Calculated properties

Al2CuAgO4 [P-6m2], +0.5% biaxial strain in the (0001) plane by r2SCAN0 → calculated minimum direct band gap 4.385 eV
FeTlB2O6 [R-3], on the lattice of InFeB2O6 by PBEsol+SOC → total magnetic moment per atom 0.50 μB per atom
AuO2F6 [P-1], at 4 GPa by rev-vdW-DF2 → largest on-site spin moment 0.419 μ_B
InTi3N2 [P6_3/mmc] by PBEsol → bulk modulus B0 180 GPa
TiPbO3 [C2/m], on the lattice of PbHfO3 by HSE06 → calculated band gap 3.48 eV
Co3Y2Ge [R-3m] by MS2 (remark: doubtful: it includes the strain energy of another functional's geometry) → heat of formation -0.33 eV/atom
NbSi5C6 [P3m1] by r2SCAN+SOC → average DOS within approximately ±0.4 eV of the Fermi level 0.181 states/eV per atom
Ge2TeSe4S2 [C2] by HSE06 (remark: doubtful) → calculated band gap 0.58 eV
MoS3 [Imma] by PBEsol → density ρ 4.298 g/cm³, average nearest-neighbor distance 2.241 Å, a-axis lattice constant 6.765 Å, cell length b 8.049 Å, c-axis lattice parameter 5.452 Å, d_avg (S site to first-shell neighbours) 2.213 Å
BiSeI [P6_3mc] by PET-OMAD-S+D3(BJ) (machine-learned potential) → heat of formation -0.59 eV/atom [experimental value: BiSeI (Pnma): formation enthalpy -102.7 kJ/mol (powder, 298 K, EMF of concentration cells)]
InMgLiO3 [Imm2] by PBEsol → calculated minimum direct band gap 2.801 eV
Al3W8C [P422] by r2SCAN (remark: doubtful: the cell and its end members may not have kept one structure) → enthalpy of mixing ΔH_mix from the I4/mcm end members W2Al and W2C 64.77 meV/atom
NiSc2S4 [C2/m] by HSE06 (remark: not the ground state) → calculated band gap 2.24 eV
GaPO4 [I-4], +1% uniaxial strain along [110] by DSH → calculated band gap 9.85 eV [experimental value: unstrained GaPO4 (P3121): band gap 7.1 eV]
WSSe [R3m], +0.5% biaxial strain in the (0001) plane by LDA → E_strained − E_unstrained 0.715 meV/atom, mean biaxial stress (tension positive) 1.367 GPa
YSeF [Pnma] by HSE06 → calculated band gap 3.41 eV